Computed values

Ti2SnSiO8 [Pmmm] by DFT-PBEsol (remark: without LO-TO splitting) -> maximum zone-center phonon frequency (no LO-TO splitting) 857 cm^-1
O4SiW [P-42_1m, No. 113] by CHGNet 0.3.0 (machine-learned potential) (remark: without LO-TO splitting) -> maximum zone-center phonon frequency (no LO-TO splitting) 869 cm^-1
lithium silver iodide (LiAg3I4) [C2/m, No. 12] by GFN1-xTB (tight binding) (remark: without LO-TO splitting) -> maximum zone-center phonon frequency (no LO-TO splitting) 248 cm^-1
fluorite-type cobalt disilicide [Fm-3m, No. 225] by SevenNet-l3i5 (machine-learned potential) (remark: without LO-TO splitting) -> maximum zone-center phonon frequency (no LO-TO splitting) 300 cm^-1
HfZr3Si4 [Pm] by PET-OMat-S (machine-learned potential) (remark: without LO-TO splitting) -> maximum zone-center phonon frequency (no LO-TO splitting) 384 cm^-1
indium scandium nickel oxide (InScNiO4) [I4mm, No. 107] by MACE-MPA-0 (machine-learned potential) (remark: without LO-TO splitting) -> maximum zone-center phonon frequency (no LO-TO splitting) 705 cm^-1
magnesium hafnium arsenide (MgHfAs2) [R-3m, No. 166] by DFT-PBE (remark: without LO-TO splitting) -> maximum zone-center phonon frequency (no LO-TO splitting) 233 cm^-1
magnesium nitride (Mg4N) [Pm-3m, No. 221] by DFT-PBE (remark: without LO-TO splitting) -> maximum zone-center phonon frequency (no LO-TO splitting) 390 cm^-1
CdHgS2 [P-4m2] by BLYP (remark: without LO-TO splitting) -> maximum zone-center phonon frequency (no LO-TO splitting) 254 cm^-1
hafnium zirconate [Pban, No. 50] by DFT-PBEsol (remark: without LO-TO splitting) -> maximum zone-center phonon frequency (no LO-TO splitting) 711 cm^-1
magnesium tin nitride [P3m1, No. 156], -3% isotropic strain within the (0001) plane by DFT-PBE (remark: without LO-TO splitting) -> maximum zone-center phonon frequency (no LO-TO splitting) 664 cm^-1
MgSiO3 [C2/m], +3% biaxial strain in the (100) plane by rigid-ion Morse (force field) (remark: without LO-TO splitting) -> maximum zone-center phonon frequency (no LO-TO splitting) 883 cm^-1 [experiment: unstrained MgSiO3 (R-3): highest zone-centre phonon 802 cm⁻¹ (powder, 293 K, Raman spectroscopy)]
Hf2N2S [P6_3/mmc, No. 194] by DFT-PBEsol (remark: without LO-TO splitting) -> maximum zone-center phonon frequency (no LO-TO splitting) 634 cm^-1
Nb-Ag compound Nb4Ag [I4/mmm, No. 139] by SevenNet-l3i5 (machine-learned potential) (remark: doubtful: it relaxed to a cell whose proportions differ from the given one's by over 8%; without LO-TO splitting) -> maximum zone-center phonon frequency (no LO-TO splitting) 218 cm^-1
CdHgZnS3 [P3m1], -1% biaxial strain in the (0001) plane by DFT-PBE (remark: without LO-TO splitting) -> maximum zone-center phonon frequency (no LO-TO splitting) 309 cm^-1
lead monoselenide, 2D form, uniaxially strained in-plane by +0.5%, normal to a shortest lattice vector by PET-OMat-S (machine-learned potential) (remark: without LO-TO splitting) -> maximum zone-center phonon frequency (no LO-TO splitting) 164 cm^-1
Mg2SSe [P4/mmm, No. 123], +1.5% uniaxial deformation along [110] by DFT-r2SCAN (remark: without LO-TO splitting) -> maximum zone-center phonon frequency (no LO-TO splitting) 266 cm^-1
tetragonal barium metatitanate [P4mm, No. 99], +0.75% isotropic strain within the (001) plane by DFT-PBEsol (remark: without LO-TO splitting) -> maximum zone-center phonon frequency (no LO-TO splitting) 504 cm^-1 [experiment: unstrained BaTiO3 (P4mm): highest zone-centre phonon 515 cm⁻¹ (single crystal, Raman)]
Ge2S3Se [P3m1, No. 156] by PBE+D3(BJ) (remark: without LO-TO splitting) -> maximum zone-center phonon frequency (no LO-TO splitting) 388 cm^-1
copper indium aluminum selenide (Cu2InAlSe4) [P-3m1, No. 164] by LDA+U (remark: without LO-TO splitting) -> maximum zone-center phonon frequency (no LO-TO splitting) 366 cm^-1
titanium niobium tin antimonide (Ti3Nb3SnSb) [R3, No. 146] by PET-OMat-S (machine-learned potential) (remark: without LO-TO splitting) -> maximum zone-center phonon frequency (no LO-TO splitting) 250 cm^-1
strontium copper antimonide (SrCuSb) [F-43m, No. 216] by PBE+D3 (remark: without LO-TO splitting) -> maximum zone-center phonon frequency (no LO-TO splitting) 157 cm^-1
GaBAs2 [P-4m2] by optB88-vdW (remark: without LO-TO splitting) -> maximum zone-center phonon frequency (no LO-TO splitting) 586 cm^-1
indium aluminum oxide (InAlO3) [R-3c, No. 167] by DFT-PBE (remark: without LO-TO splitting) -> maximum zone-center phonon frequency (no LO-TO splitting) 678 cm^-1
ZB gallium monoarsenide, +4.5% uniaxial deformation along [110] by DFT (LDA) (remark: without LO-TO splitting) -> maximum zone-center phonon frequency (no LO-TO splitting) 273 cm^-1 [experiment: unstrained GaAs (F-43m): highest zone-centre phonon 269.1 cm⁻¹ (polycrystal, 295 K, micro-Raman)]
Pd-Au compound PdAu7 [Fm-3m, No. 225] by PET-OMat-S (machine-learned potential) (remark: without LO-TO splitting) -> maximum zone-center phonon frequency (no LO-TO splitting) 151 cm^-1
TiVSi2 [Pmmm] by PET-MAD-S 1.6 (machine-learned potential) (remark: without LO-TO splitting) -> maximum zone-center phonon frequency (no LO-TO splitting) 442 cm^-1
In2PCl [R-3m] by PET-OMat-S (machine-learned potential) (remark: without LO-TO splitting) -> maximum zone-center phonon frequency (no LO-TO splitting) 214 cm^-1
HfGeO4 [Cmmm] by DFT (LDA) (remark: without LO-TO splitting) -> maximum zone-center phonon frequency (no LO-TO splitting) 821 cm^-1
magnesium cadmium zinc oxide (MgCdZnO3) [P3m1, No. 156], ε = +1.5% along [1-100], all other strain components zero by DFT-PBE (remark: without LO-TO splitting) -> maximum zone-center phonon frequency (no LO-TO splitting) 498 cm^-1
mercury zinc telluride (Hg2ZnTe3) [C2, No. 5], +2% isotropic strain within the (100) plane by DFT-PBEsol (remark: without LO-TO splitting) -> maximum zone-center phonon frequency (no LO-TO splitting) 193 cm^-1
Cu-Co compound CuCo [P-6m2, No. 187] by MACE-MPA-0 (machine-learned potential) (remark: without LO-TO splitting) -> maximum zone-center phonon frequency (no LO-TO splitting) 245 cm^-1